Computed values

Q: What does DFT (r2SCAN) give for AgIBr2 (100) (C2/m, #12) (3.7-Å-thick slab)?
A: The calculated minimum direct band gap is 1.185 eV.

Task: estimate the DFT-PBEsol result for YHOS (010) (P21/m, #11) (5.8-Å-thick slab).
Answer: calculated minimum direct band gap 2.849 eV

Q: What does DFT-PBEsol give for the (10-10) surface of K2Pb2Ge2O7 (P-3) (10.0 Å film)?
A: The calculated minimum direct band gap is 2.508 eV.

Task: estimate the HSE06+D3 result for a sheet of Sn3S4Se2 (R3, #146) (N = 2 layers).
Answer: calculated minimum direct band gap 2.201 eV

Measurements on bulk LiI (Fm-3m) find a band gap of 6.4 eV.
Q: What does r2SCAN+rVV10 give for NaCl-type LiI (110) (8.4-Å-thick slab)?
A: The calculated minimum direct band gap is 4.330 eV.

Task: estimate the HSE06+D3(BJ) result for CaThI6 (C2/m, #12).
Answer: calculated minimum direct band gap 3.609 eV and m_h* (harmonic average over directions) 1.213 m0

Task: estimate the r2SCAN+D3(BJ) result for a sheet of LiCdI3 (C2/m, #12) (N = 2 layers).
Answer: calculated minimum direct band gap 3.207 eV

Q: What does hybrid DFT (HSE06) give for BaSbO2Cl (Cmcm, #63)?
A: The calculated minimum direct band gap is 3.973 eV.

Q: What does hybrid DFT (HSE06) give for RbLiCdS2 (010) (C2/m, #12) (6.3-Å-thick slab)?
A: The calculated minimum direct band gap is 2.148 eV.

Q: What does r2SCAN+D3(BJ) give for a sheet of RhSbSe4 (C2/m, #12) (N = 3 layers)?
A: The calculated minimum direct band gap is 1.083 eV.

Task: estimate the HISS result for CaZnO2 (001) (Pnma, #62) (5.3-Å-thick slab).
Answer: calculated minimum direct band gap 4.802 eV

Task: estimate the HISS result for Cs2AgCl7 (010) (I4/mmm, #139) (7.6-Å-thick slab).
Answer: calculated minimum direct band gap 2.394 eV

Q: What does TASK give for ThRhSb (110) (F-43m, #216) (4.7-Å-thick slab)?
A: The calculated minimum direct band gap is 0.970 eV.

Task: estimate the DFT-PBEsol result for the (110) surface of BaYAgSe3 (Cmcm) (12.1 Å film).
Answer: calculated minimum direct band gap 1.562 eV

Q: What does HSE06+D3 give for a sheet of Hf3Zr2Se10 (C2/m, #12) (N = 2 layers)?
A: The calculated minimum direct band gap is 1.190 eV.

Task: estimate the HISS result for Mo2SSe2Te (Cm, #8).
Answer: calculated minimum direct band gap 1.752 eV

Q: What does hybrid DFT (HSE06) give for K2S2O5 (010) (P21/m, #11) (9.2-Å-thick slab)?
A: The calculated minimum direct band gap is 4.500 eV.

Q: What does DFT (r2SCAN) give for Ca2Ge3O8 (C2/m, #12)?
A: The calculated minimum direct band gap is 4.234 eV.

Task: estimate the DFT-PBEsol result for LiC2HO2 (P-1, #2).
Answer: calculated minimum direct band gap 3.251 eV

Q: What does HSEsol give for SrSbAsO6 (11-20) (P312, #149) (7.7-Å-thick slab)?
A: The calculated minimum direct band gap is 4.021 eV.

Task: estimate the r2SCAN+D3(BJ) result for Ba2Bi2O2Te3 (C2/m).
Answer: calculated minimum direct band gap 1.558 eV

Q: What does hybrid DFT (HSE06) give for the (11-20) surface of CsKZn2As2 (P-3m1) (4.2 Å film)?
A: The calculated minimum direct band gap is 1.834 eV.

Q: What does hybrid DFT (HSE06) give for NaAg2Cl3 (I4/mmm, #139)?
A: The calculated minimum direct band gap is 4.379 eV.

Q: What does DFT-PBEsol give for SrZnOTe (100) (Cmc21, #36) (6.4-Å-thick slab)?
A: The calculated minimum direct band gap is 2.237 eV.

Task: estimate the HSE03 result for a sheet of SbAsTe3 (C2/m, #12) (N = 2 layers).
Answer: calculated minimum direct band gap 0.619 eV

Task: estimate the HSE12s result for a sheet of LiO2Cl (P42/ncm, #138) (N = 3 layers).
Answer: calculated minimum direct band gap 4.849 eV

Task: estimate the hybrid DFT (HSE06) result for Sr6SeTe5 (C2/m, #12).
Answer: calculated minimum direct band gap 3.097 eV

Q: What does hybrid DFT (HSE06) give for AgBS2 (001) (C2/c, #15) (6.9-Å-thick slab)?
A: The calculated minimum direct band gap is 3.730 eV.

Experiment gives AlP (F-43m) a smallest direct gap of 3.62 eV (experimental value from Madelung's handbook).
Q: What does DFT (r2SCAN) give for wurtzite AlP (P63mc, #186)?
A: The calculated minimum direct band gap is 2.930 eV.

Task: estimate the hybrid DFT (HSE06) result for RbClF (001) (I4/mmm, #139) (9.2-Å-thick slab).
Answer: calculated minimum direct band gap 4.971 eV

Task: estimate the DFT-PBEsol result for the (11-20) surface of LiAuH2 (R-3m) (11.0 Å film).
Answer: calculated minimum direct band gap 0.935 eV

Task: estimate the DFT-PBEsol result for AlB3P2As2 (11-20) (P3m1, #156) (8.4-Å-thick slab).
Answer: calculated minimum direct band gap 0.529 eV